Simulation summary

Experiment gives SnS2 (2H, P-3m1) a band gap of 2.2 eV (indirect). With LDA, we obtain for cubic tin(IV) sulfide in Fd-3m a theoretical bandgap of 0.9 eV.
As measured, RhGe (Pnma) has a volume of 15.01 Å³/atom (diffraction). Calculations on cubic rhodium monogermanide in Pm-3m with PW91 yield a mean atomic volume of 15 Å^3/atom.
With LDA, we obtain for ZrCl4 in P2/c (+0.75% shear strain between [010] and [001]) a strain energy E<sub>s</sub> of 0.054 meV atom⁻¹ and a shear stress component of 0.087 GPa.
Calculations on Ga2Al2PSb3 in Pm (+2.25% biaxial strain in the (001) plane, other dimensions held) with PBE0 yield a theoretical lowest direct band-gap energy E<sub>dir</sub> of 0.955 eV.
With PBEsol, we obtain for tetragonal NbO<sub>4</sub>V in I-4m2 (+1% biaxial strain in the (001) plane) a mean atomic volume of 12 Å^3/atom.
Calculations on hexagonal C<sub>3</sub>HfNb<sub>4</sub> in P6<sub>3</sub>/mmc with PET-OMat-S (machine-learned potential) yield a mean atomic volume of 14 Å^3/atom.
Calculations on WAl5 in P6322 (+1.6% uniaxial strain along [0001], other dimensions held) with r2SCAN yield a mean NN distance of 2.764 Å, a shortest bond length from Al to its first coordination sphere of 2.761 Å and a longest Al–neighbour distance in the first coordination sphere of 2.843 Å.
Calculations on trigonal Ba<sub>3</sub>Ga<sub>3</sub>O<sub>14</sub>Si<sub>2</sub>V in P321 with LAK (remark: doubtful) yield a hole effective mass (harmonic mean over directions) of 3.210 mₑ.